DFT results

When TaSe2 (P63/mmc) is measured, the work function is 5.5 eV (film, 4 layers, in-situ ultraviolet photoemission).
Q: What does optB88-vdW give for a 2D slab of TaSe2 (tantalum diselenide) [P6_3/mmc] (1 layer)?
A: The work function is 5.6 eV.

Q: What does DFT-r2SCAN give for the (0 0 1) surface of Ta2NbSi6 [C222] (19.8 Å film)?
A: The work function is 4.2 eV.

Task: estimate the DFT-PBE result for the (001) surface of WMo2Si6 [C222] (19.9 Å film).
Answer: work function 4.2 eV

In the lab, TaN (phase not stated) shows a work function of 4.3 eV (film, approximate, gate metal).
Q: What does DFT-PBEsol give for the (11-20) surface of WC-type tantalum mononitride (10.2 Å film)?
A: The work function is 4.5 eV.

Q: What does WC give for the (0001) surface of InC [P63/mmc] (10.0 Å film)?
A: The work function is 4.3 eV.

Q: What does DFT-PBE give for the (1 0 0) surface of WMo2 [Fmmm] (6.3 Å film)?
A: The work function is 4.0 eV.

Q: What does DFT (LDA) give for the (0 1 0) surface of CoCuGeSi [Pmn2_1] (16.9 Å film)?
A: The work function is 5.0 eV.

In the lab, C (graphene, P63/mmc) shows a work function of 4.6 eV (monolayer).
Q: What does DFT-r2SCAN give for a sheet of rhombohedral graphite (C) [R-3m] (1 layer) (remark: doubtful)?
A: The work function is 4.3 eV.

Task: estimate the DFT-PBEsol result for the (001) surface of B20 MnSi [P213] (9.0 Å film).
Answer: work function 4.4 eV

Task: estimate the DFT (LDA) result for a (100) thin film of NaAlSi (about 8 Å thick, with Sn for the outermost Al).
Answer: work function 3.8 eV

Task: estimate the DFT-PBEsol result for the (110) surface of HfCo2Si [P4/mmm] (7.9 Å film).
Answer: work function 4.0 eV

Q: What does revPBE give for a (10-10) thin film of RuAl2 (about 15 Å thick ({211} on the underlying cubic axes), with Si for the outermost Al)?
A: The work function is 4.5 eV.

Task: estimate the DFT-PBEsol result for the (1 0 0) surface of ordered NiGe0.5Si0.5 [Pmn2_1] (8.4 Å film).
Answer: work function 4.8 eV

Q: What does DFT-PBE give for a (100) thin film of IrCoGeSi (about 14 Å thick (on the ordered crystal's own axes))?
A: The work function is 4.6 eV.

Task: estimate the DFT-PBE result for the (1 1 0) surface of TiSi (titanium monosilicide) [Fm-3m] (5.3 Å film).
Answer: work function 4.2 eV

Q: What does DFT-r2SCAN give for the (101) surface of Zr2Fe [I4/mcm] (8.3 Å film)?
A: The work function is 3.7 eV.

Task: estimate the DFT (LDA) result for the (100) surface of orthorhombic NiGe [Pnma] (8.0 Å film).
Answer: work function 4.7 eV

Task: estimate the DFT-PBE result for the (100) surface of NbSiAs [P4/nmm] (7.0 Å film).
Answer: work function 4.3 eV

Q: What does DFT-r2SCAN give for the (1 1 0) surface of HfTiGe2Si2 [F222] (8.7 Å film)?
A: The work function is 4.0 eV.

Q: What does DFT-PBE give for a 2D slab of ZrMoS4 [Cm] (1 layer)?
A: The work function is 6.1 eV.

Task: estimate the r2SCAN+rVV10 result for a 2D slab of TaMoSe4 [Cm] (2 layers).
Answer: work function 5.7 eV

In the lab, Bi (rhombohedral, R-3m) shows a work function of 4.34 eV.
Task: estimate the DFT-PBE result for the (10-11) surface of rhombohedral bismuth (7.5 Å film) (remark: doubtful).
Answer: work function 4.3 eV

In experiments on PdSe2 (puckered pentagonal layered, Pbca), the work function is 4.88 eV (film, 20 layers, Kelvin probe force microscopy).
Q: What does DFT-r2SCAN give for the (0 0 1) surface of PdSe2 (palladium diselenide) [Pa-3] (12.5 Å film)?
A: The work function is 5.1 eV.

Task: estimate the DFT-HSE06 result for the (10-10) surface of KSnAs [P6_3mc] (14.2 Å film) (remark: doubtful).
Answer: work function 3.4 eV